First-principles data

Crystal & Symmetry & Case & observed & Method & Volume [Å^3/atom] \\
\hline
AlB₅P₆ & Cm, no. 8 & uniaxially strained by +0.8% along [100] & - & PET-OMat-S (machine-learned potential) & 13 \\
NiFe & P4mm & -0.5% biaxial strain in the (001) plane & unstrained NiFe (P4/mmm): volume 11.49 Å³/atom (diffraction) & PET-OMat-S (machine-learned potential) & 11 \\
Bi2ScFeO6 & R3 & +2% biaxial strain in the (11-20) plane & - & PBEsol & 13 \\
BiFeO₃ (BFO) & R3m, no. 160 & 4 GPa & BiFeO3 (R3c) at ambient pressure: volume 12.48 Å³/atom (diffraction) & PET-OMat-S (machine-learned potential) & 13 \\
TiTaNbCo9 & P4mm & -1.6% biaxial strain in the (100) plane & - & MACE-MPA-0 (machine-learned potential) & 12 \\
ordered Hf₀.₅Ti₀.₅O₂ & P2₁, no. 4 & - & - & MACE-MPA-0+D3(BJ) (machine-learned potential) & 11 \\
C15 CaPd2 & Fd-3m & at 1.5 GPa & - & r2SCAN & 19 \\
Hf₄ZnSn & C2/m, no. 12 & -3% equibiaxial strain in (001) & - & PBEsol & 20 \\
Fe2SbTe & P-6m2 & - & - & PET-OMat-S (machine-learned potential) & 18 \\
CoAl3 & P4/mmm & +2.4% uniaxial strain along [100] & - & r2SCAN & 14 \\
rock-salt silver(I) fluoride & Fm-3m, no. 225 & - & volume 14.89 Å³/atom (diffraction) & MACE-MPA-0 (machine-learned potential) & 16 \\
TiInP₂ & P4/mmm, no. 123 & - & - & rVV10 & 19 \\
ordered NaAgSe₀.₅Te₀.₂₅S₀.₂₅ & I4mm, no. 107 & uniaxially strained by +0.8% along [100] & - & MACE-MPA-0 (machine-learned potential) & 23 \\
Cu3CSe & Amm2 & +0.8% uniaxial strain along [010] & - & PBE & 13 \\
BaSrNiBiO6 & F-43m & - & - & PBEsol & 13 \\
ordered Sn₀.₅Ge₀.₅Te & Cm, no. 8 & - & - & LDA & 28 \\